First-principles data

## Al4P3As (space group Amm2)
PET-OMAD-S+D3(BJ) (machine-learned potential) results
ΔHf: -0.47 eV atom⁻¹

## SiZrN2 (space group P4/mmm)
rev-vdW-DF2 results
ΔHf: -0.74 eV atom⁻¹

## ThPdSn (space group F-43m, #216)
r²SCAN+rVV10 results
ΔHf: -0.96 eV atom⁻¹

## GeSb2Se4 (space group I-4m2, #119)
rev-vdW-DF2 results
remark: doubtful: it includes the strain energy of another functional's geometry
ΔHf: -0.18 eV atom⁻¹

## Cd2Hg2SSeTe2 (space group Pmm2, #25)
PET-OMat-S (machine-learned potential) results
ΔHf: -0.33 eV atom⁻¹

## Ca3AsF3 (space group Pm-3m, #221)
LDA results
ΔHf: -2.69 eV atom⁻¹

## InGaZnO4 (space group R3m, #160)
TPSS results
remark: doubtful: it includes the strain energy of another functional's geometry
ΔHf: -1.67 eV atom⁻¹

## GaN (space group P63/mmc, #194)
LDA results
ΔHf: -0.35 eV atom⁻¹
experiment: GaN (P63mc): formation enthalpy = -100 kJ/mol

## RePdAgIn (space group F-43m)
r²SCAN results
ΔHf: 0.47 eV atom⁻¹

## Ba2AlNbSe6 (space group P4/mmm, #123)
PET-OMat-S (machine-learned potential) results
ΔHf: -1.15 eV atom⁻¹

## Nb2ZrN3 (space group P-3m1, #164)
GGA-PBE results
ΔHf: -1.31 eV atom⁻¹

## CrSi2 (space group P6422, #181)
GGA-PBE results
ΔHf: -0.36 eV atom⁻¹
experiment: formation enthalpy = -100.5 kJ/mol (hexagonal, 298 K)

## La3SmFe4O12 (space group Pm)
PBE+U results
ΔHf: -2.86 eV atom⁻¹

## Sc5Al3N8 (space group P3m1, #156)
r²SCAN results
ΔHf: -1.79 eV atom⁻¹

## Hf6C5N (space group C2/m)
LDA results
ΔHf: -1.23 eV atom⁻¹

## V4Mn2Fe3O18 (space group P-1)
PBE+U results
ΔHf: -2.00 eV atom⁻¹

## MgMn3Zn4O8 (space group Cm, #8)
PBE+U results
ΔHf: -2.00 eV atom⁻¹

## Ti2Pt3Se10 (space group P-3m1, #164)
LDA results
remark: doubtful: it includes the strain energy of another functional's geometry
ΔHf: -0.68 eV atom⁻¹

## CaIn2Si2O8 (space group P-3c1)
vdW-DF-cx results
remark: doubtful: it includes the strain energy of another functional's geometry
ΔHf: -2.38 eV atom⁻¹

## Pb2AlNbO6 (space group Pmm2)
GGA-PBEsol results
ΔHf: -2.25 eV atom⁻¹

## Ba3Al2Pb2 (space group Immm, #71)
r²SCAN results
ΔHf: -0.59 eV atom⁻¹

## InGaS3 (space group I4/mcm, #140)
GGA-PBEsol results
ΔHf: -0.19 eV atom⁻¹

## HfZr3O8 (space group Immm, #71)
GGA-PBE results
ΔHf: -3.39 eV atom⁻¹

## Sr2RuBiO6 (space group Fm-3m, #225)
LDA results
remark: not the ground state; doubtful: it includes the strain energy of another functional's geometry
ΔHf: -2.19 eV atom⁻¹